DFT results

| compound | symmetry | functional | result | experiment |
|---|---|---|---|---|
| KI | Fm-3m | rVV10 | longitudinal sound velocity 2.71 km s⁻¹; transverse elastic wave velocity 1.46 km s⁻¹; Debye temperature 129 K | longitudinal speed of sound 2.623 km/s, transverse speed of sound 1.382 km/s (rock salt, single crystal, 295 K, Hill average of single-crystal constants, ultrasonic pulse), Debye temperature 132 K (limit as T approaches 0 K) |
| barite (BaSO4) | - | DFT-LDA | elastic modulus C33 128 GPa; elastic modulus C44 3.3 GPa; elastic modulus C66 27.3 GPa | - |